First-principles data

| Crystal | Symmetry | System | Functional | Remark | Result | observed |
|---|---|---|---|---|---|---|
| Ag2BiGaO4 (silver bismuth gallium oxide) | P-3m1 | - | PBEsol | - | atomic volume 14.6 Å3/atom | - |
| γ-tellurium dioxide | - | - | PBEsol | - | frequency of the lowest Γ-point optical mode (negative values denote imaginary frequencies) 56.38 1/cm; one-third of the trace of the high-frequency dielectric tensor 5.433; direction-averaged n(0) 2.331 | TeO2 (P41212): refractive index = 2.27 (at 633 nm); TeO2 (alpha, tetragonal paratellurite, P41212): electronic permittivity = 5.38 (single crystal, along c, 300 K, FT-IR reflectance) |
| Cu3In | Pm-3m | - | PBEsol | without LO-TO splitting | maximum zone-center phonon frequency (no LO-TO splitting) 211 1/cm | - |
| Tl3In2Cl2Br3 | Cm | -2.4% biaxial strain in the (001) plane | HSE06 | - | distance from In to its farthest first-shell neighbor 3.390 Å; strain along the (001) plane normal 2.638 % | - |